Simulation summary

At the PBEsol+D3(BJ) level, the tin germanide SnGe3 (P3m1) shows a density of states within about 0.2 eV of the Fermi energy of 0.089 states/eV per atom.

According to PET-OMat-S (machine-learned potential), an antimony substitutional on germanium in GeO4Si (Cmmm) (sublattice concentration 1/4) has a substitutional energy of 2.9 eV.

According to PBE, the (10-10) surface of mercury sulfide HgS (P63mc) (film 3.7 angstroms in thickness) has an electron affinity χ of 4.9 eV.

According to PBEsol, the neutral niobium vacancy in CNNbTa (P63mc) (32-atom simulation cell, -0.8% equibiaxial strain parallel to (0001)) (remark: doubtful: the average over energy may be far from the value at the Fermi level itself, and can even change the other way) has a density of states within about 0.4 eV of the Fermi energy of 0.271 states/eV per atom.

At the PBE level, a neutral H interstitial in Zn2SSe (R3m) (28-atom cell) shows a M_tot per cell of 0.926 μB and a largest single-site spin moment (m_max) of 0.180 μB.

In the lab, bulk CrTaO4 (alloy, P42/mnm) shows a band gap of 2.82 eV (UV-vis diffuse reflectance). According to PBEsol, the (1 0 0) surface of chromium tantalum oxide CrTaO4 (Cmmm) (film 9.7 angstroms in thickness) has a theoretical band gap of 0.0 eV.

According to r2SCAN, CrGe2Si2W(0 1 0) surface (Amm2) (film 4.6 angstroms in thickness) (remark: doubtful) has a WF of 4.5 eV.

At the PBEsol level, GeSi3 (Pmm2) (+1% biaxial strain in the (100) plane ({110} of the parent cubic lattice)) shows a theoretical electronic gap between occupied and empty levels of 0.190 eV.

At the SCAN level, L10 PtZn (P4/mmm) shows a density of states within about 0.4 eV of the Fermi energy of 0.204 states/eV per atom.

At the r2SCAN level, a 2D sheet of S2Se2SnZr (Pm) (1L) shows a theoretical band gap of 0.2 eV.

According to LDA, FePtNi2 intermetallic (Pmmm) has a net magnetization of 1.0 μB/atom.

At the PBEsol level, the (110) surface of CdO (F-43m) (10.8 Å film) shows a valence band maximum below the vacuum level of 5.8 eV.

According to PBE, a neutral Te-on-Zn antisite in Zn4Te3S (P-43m) (32-atom cell, from the pure elements) (remark: doubtful: it includes the strain energy of another functional's geometry) has a formation energy of 3.0 eV.

According to PBE, Cd3SSeTe (Imm2) has a harmonic average of the effective mass of holes over crystal directions of 0.153 m_e.

According to MACE-MPA-0 (machine-learned potential), the (1 0 0) surface of zirconium titanium oxide ZrTiO4 (Pmn21) (film 3.9 angstroms in thickness) has a surface energy per unit area of 0.4 J m-2.

At the SevenNet-l3i5 (machine-learned potential) level, the ruthenium nickel germanide RuNiGe2 (P21) shows a lowest ω_opt(Γ) (< 0 if imaginary) of 84.97 cm⁻¹.